[PBE] cubic GaP, lattice parameters set to AlP values (remark: without LO-TO splitting): highest phonon wavenumber at q = 0 (without LO–TO splitting) = 345 cm⁻¹ [measured: unstrained GaP (zincblende, F-43m): highest zone-centre phonon 365 cm⁻¹ (quoted experimental phonon frequency)]
[PET-OMAD-S (machine-learned potential)] SrAu2 (space group P6/mmm), -1% biaxial strain in the (0001) plane (remark: without LO-TO splitting): highest phonon wavenumber at q = 0 (without LO–TO splitting) = 139 cm⁻¹